Calculated properties

crystal; space group; system; functional; result; experiment
FeRh2Al; P4/mmm; on the lattice of FeRh2In; PBEsol; "N(E) within ~0.2 eV of E_F 0.812 states/eV per atom; mean Fermi velocity ⟨v_F⟩ 2.418 10⁵ m/s; spin polarisation near the Fermi level -73.99 %; max. atomic spin moment m_s 3.244 Bohr magnetons; MAE per atom (> 0 for easy axis) -0.032 meV per atom; MAE density (easy axis if positive) -0.350 MJ/m³"; -
Ga2In3N5; C2/m; -; SevenNet-l3i5 (machine-learned potential); softest optical mode frequency at q = 0 (negative if unstable) -182.8 1/cm; -
NiBi2O6; P42/mnm; spins ferromagnetic; BEEF-vdW; "N(E) within ~0.4 eV of E_F 0.357 states/eV per atom; spin polarisation near the Fermi level 5.96 %; max. atomic spin moment m_s 1.404 Bohr magnetons"; -
intermetallic MnFePtNi5; No. 38; -; HSE06; magnetic moment per atom 1.45 μB/atom; -
tin hafnium fluoride Sn2HfF8; No. 12; -0.75% equibiaxial strain in (001); evGW0@r2SCAN; calculated direct band gap 6.808 eV; -
barium copper nickel phosphide Ba2CuNi3P8; No. 115; -; PBEsol+DMFT; "largest lasting magnetic moment of any d shell in the paramagnetic regime 0.053 Bohr magnetons; instantaneous d-shell moment (maximum over sites) 0.978 Bohr magnetons; ratio of the quasiparticle effective mass to the band mass 1.132"; -
rock-salt cadmium sulfide; -; 5 GPa; HSE06; V/N 19.3 Å3/atom; CdS (F-43m) at ambient pressure: volume = 24.81 Å³/atom (diffraction)
intermetallic Mn2FePd9; No. 164; using the Mn2FeNi9 cell parameters; PBEsol; "N(E) within ~0.4 eV of E_F 0.863 states/eV per atom; spin polarisation near the Fermi level 18.82 %; max. atomic spin moment m_s 3.217 Bohr magnetons"; -